Computed values

crystal	symmetry	case	method	volume [Å³ per atom]	experiment
K2PtCl4	P4/mmm	-	PBEsol	28.5	volume = 29.23 Å³/atom (diffraction)
MnFe$_{2}$Pt$_{9}$	#123	-	PBE	15.0	-
Sr$_{2}$ZrRuO$_{6}$	#87	-	SevenNet-0 (machine-learned potential)	13.5	-
InGa$_{2}$PSb$_{2}$	#156	-	PET-OMat-S (machine-learned potential)	29.0	-
CuAlO$_{2}$	#123	-	PBE+D3(BJ)	10.5	CuAlO2 (R-3m): volume = 10.04 Å³/atom (diffraction)
ScIn3O6	R3	-	PBEsol	12.5	-
Ba2RuNbO6	P4/mmm	+3% biaxial strain in the (110) plane	PBEsol	13.6	-
rock-salt TiC	#225	-	MEAM (force field)	10.8	volume = 10.13 Å³/atom (diffraction)
HfZr$_{2}$Ti$_{3}$N$_{6}$	#8	(001) plane strained biaxially by +1.5%	MACE-MPA-0 (machine-learned potential)	11.1	-
WCu	#123	-	PBE	14.1	-
Zn	#166	-	optB88-vdW	14.3	Zn (P63/mmc): volume = 15.21 Å³/atom (diffraction)
B$_{2}$AlN$_{3}$	#156	-	PET-OMAD-S (machine-learned potential)	7.4	-
Na$_{4}$CuPdF$_{8}$	#2	(100) plane strained biaxially by +0.8%	MACE-MPA-0 (machine-learned potential)	13.9	-
h-BaTiO$_{3}$	-	(0001) plane strained biaxially by -2%	MACE-MPA-0 (machine-learned potential)	13.2	unstrained BaTiO3 (P63/mmc): volume = 13.21 Å³/atom (296 K, diffraction)
NaLiNb$_{2}$O$_{6}$	#146	external pressure of 4 GPa	vdW-DF-C09	11.0	-
KBa$_{2}$Co$_{3}$O$_{6}$	#42	-	PBE+U	15.8	-